Computed values

When zinc phosphide in Ia-3 is calculated with r2SCAN meta-GGA, the E_f is -0.25 eV/atom. In experiments on Zn3P2 (P42/nmc), the formation enthalpy is -173 kJ/mol (give or take 0.022, from black phosphorus, at 298 K, from electromotive forces of galvanic cells).